Tb3CrSe6 (Pnnm): calculated and measured properties

Volume: measured: 22.69 Å³/atom (153 K, diffraction) | calculated: r2SCAN 23.05 Å³/atom